With HSE06+D3, we obtain for ilmenite O3SnTi a theoretical least direct gap of 2.21 eV, a density of 4.88 g/cm³ and an energy above competing phases of 44 meV/atom.

Calculations on ordered Cd0.8Zn0.2Te (I-4) with HSE yield a theoretical least direct gap of 1.63 eV. In experiments on Cd0.8Zn0.2Te (alloy, F-43m), the optical gap is 1.57 eV (300 K, transmission cut-on energy, optical transmission).

Calculations on CuGeNO (Pmc2_1) with HSE yield a theoretical least direct gap of 2.89 eV, a density of 5.12 g/cm³ and an energy above competing phases of 67 meV/atom.

With r²SCAN, we obtain for AlB4BiGa2O12 (C2) a theoretical least direct gap of 4.75 eV.

Calculations on AgGaTe4Zn2 (I-42m) with HSE06+D3 yield a theoretical least direct gap of 1.87 eV, a density of 5.99 g/cm³ and an energy above competing phases of 4 meV/atom.

With HSE06+D3, we obtain for orthorhombic PdSe2 a theoretical least direct gap of 1.17 eV, a density of 7.02 g/cm³ and an energy above competing phases of -57 meV/atom. In the lab, it shows a density of 6.77 g/cm³ (distorted pyrite-type orthorhombic).

Calculations on HgSe3Zn2 (Fdd2) with r2SCANh yield a theoretical least direct gap of 1.41 eV, a theoretical band gap with spin-orbit coupling of 1.30 eV, a density of 6.38 g/cm³ and an energy above competing phases of 9 meV/atom.

With HSE, we obtain for AgBiOS (P4/nmm) a theoretical least direct gap of 1.78 eV.

Calculations on InGeSe (R-3m) with HSE yield a theoretical least direct gap of 0.75 eV.

Calculations on orthorhombic DyInO3 with HSE (remark: 4f levels left out) yield a theoretical least direct gap of 4.30 eV.

Calculations on zinc-blende BP (F-43m) with HSE yield a theoretical least direct gap of 4.35 eV, a density of 3.00 g/cm³ and an energy above competing phases of -303 meV/atom. Experimentally, BP (F-43m) has a density of 2.9 g/cm³ (cubic, 298 K). Experimentally, BP (F-43m) has a smallest direct gap of 4.25 eV (film, photo- and electroreflectance).

With HSE, we obtain for K2LiNbSe4 (Fddd) a theoretical least direct gap of 2.56 eV.

Calculations on Cd6O8Pb (Fm-3m) with HSE yield a theoretical least direct gap of 1.28 eV and a theoretical band gap with spin-orbit coupling of 1.27 eV.

With HSE, we obtain for AgOSeTb (P4/nmm) (remark: 4f levels left out) a theoretical least direct gap of 1.98 eV and a theoretical band gap with spin-orbit coupling of 1.88 eV.

Calculations on wurtzite SeZn (P6_3mc) with r2SCAN+rVV10 yield a theoretical least direct gap of 1.93 eV. In experiments on SeZn (P63mc), the band gap is 2.8 eV (wurtzite, 0 K, direct).

With HSE, we obtain for Al2Ca4MgO14Si3 (P1) a theoretical least direct gap of 6.36 eV.

Calculations on ordered Mg0.6Hg0.4Se (I-4m2) with HSE yield a theoretical least direct gap of 1.41 eV, a density of 5.23 g/cm³ and an energy above competing phases of 9 meV/atom.

Calculations on MgO6Ta2 (Pnma) with HSE yield a theoretical least direct gap of 5.14 eV, a density of 7.52 g/cm³ and an energy above competing phases of 65 meV/atom. Measurements on MgO6Ta2 (P42/mnm) find a band gap of 4.28 eV (absorption edge in optical transmission).

Calculations on Tl4Nb2O7 (P-3m1) with HSE yield a theoretical least direct gap of 3.72 eV and a theoretical band gap with spin-orbit coupling of 3.10 eV.

With HSE, we obtain for MnSnTe4Tl2 (I-42m) a theoretical least direct gap of 1.10 eV.

Calculations on ordered Cd0.25Zn0.75O (P3m1) with HSE yield a theoretical least direct gap of 1.75 eV, a density of 5.97 g/cm³ and an energy above competing phases of 42 meV/atom. Measurements on Cd0.25Zn0.75O (alloy, P63mc) find a band gap of 2.46 eV (film, near-band-edge luminescence).

With r2SCAN+rVV10, we obtain for BeTe4Zn3 (I-42m) a theoretical least direct gap of 2.35 eV.

With r2SCAN0, we obtain for β-MgMoO4 (C2/m) a theoretical least direct gap of 6.52 eV, a density of 3.88 g/cm³ and an energy above competing phases of -45 meV/atom. Measurements on it find an optical gap of 4.97 eV (the energy at which the edge's Urbach tails converge, from 100 to 500 K, by optical absorption, on a single crystal).

With HSE, we obtain for Mg2HgZnS4 (I-42m) a theoretical least direct gap of 2.80 eV, a theoretical band gap with spin-orbit coupling of 2.78 eV, a density of 4.06 g/cm³ and an energy above competing phases of 15 meV/atom.